LaCuAg3Si2 (space group Amm2), -3% biaxial strain in the (001) plane; DFT (r2SCAN); volume: 17.8 Å³/atom
orthorhombic IrSi, +1% biaxial strain in the (001) plane; DFT (r2SCAN); volume: 14.4 Å³/atom; vs experimental value: unstrained IrSi (Pnma): volume = 13.99 Å³/atom (diffraction)
Ta8Co (space group I4/mmm); hybrid DFT (HSE06); volume: 17.1 Å³/atom
TaIr2 (space group Fd-3m); hybrid DFT (HSE06); volume: 15.7 Å³/atom
Co2AgNi5 (space group P2); PET-OMat-S (machine-learned potential); volume: 11.6 Å³/atom
ScCr5N6 (space group C2/m), at 4 GPa; DFT (r2SCAN); volume: 9.4 Å³/atom
HfRh (space group P4/mmm); DFT (LDA); volume: 16.5 Å³/atom; vs experimental value: HfRh (Pm-3m): volume = 16.80 Å³/atom (diffraction)
Zr3Pt4Ge4 (space group Immm); DFT (r2SCAN); volume: 17.2 Å³/atom
MgBe4SSe4 (space group R3m); PET-OMat-S (machine-learned potential); volume: 18.5 Å³/atom
C10H8I2N2Pt (space group C2/c), at 2 GPa; r²SCAN+D3(BJ); volume: 11.5 Å³/atom; vs experimental value: C10H8I2N2Pt (C2/c) at ambient pressure: volume = 13.24 Å³/atom (295 K, diffraction)
BaSr3Zr4O12 (space group P-42m), -0.5% biaxial strain in the (001) plane; DFT (r2SCAN); volume: 14.1 Å³/atom
W2Te (space group C2/m); DFT (r2SCAN); volume: 19.8 Å³/atom
MnCu4Al5 (space group P4/mmm); DFT (PBEsol); volume: 12.7 Å³/atom
Zr2HfCu3 (space group P4/mmm); HSEsol; volume: 16.8 Å³/atom
Mg3Zn2Se2Te3 (space group Imm2); PET-OMat-S (machine-learned potential); volume: 29.7 Å³/atom
FeMoSe4 (space group P2/c); PET-OMat-S (machine-learned potential); volume: 18.5 Å³/atom
Ti4GeC2P (space group P-6m2); DFT (r2SCAN); volume: 13.0 Å³/atom
Zr8CoNiGa2 (space group P422); DFT (r2SCAN); volume: 19.4 Å³/atom
Mg3Sn2ZnO6 (space group P4mm), at 4.5 GPa; r²SCAN+D3(BJ); volume: 13.7 Å³/atom
Al4Se3S (space group P3m1); PET-OMat-S+D3(BJ) (machine-learned potential); volume: 23.7 Å³/atom
FeNi2Au (space group R-3m), -0.75% biaxial strain in the (0001) plane; DFT (r2SCAN); volume: 12.9 Å³/atom
BaCaPb (space group Pnma); PET-OMat-S (machine-learned potential); volume: 39.8 Å³/atom
Fe5Co6In (space group Immm); DFT (r2SCAN); volume: 12.0 Å³/atom
gray As, -1% uniaxial strain along [1-100]; r²SCAN+D3(BJ); volume: 21.7 Å³/atom; vs experimental value: unstrained As (R-3m): volume = 21.33 Å³/atom (78 K, diffraction)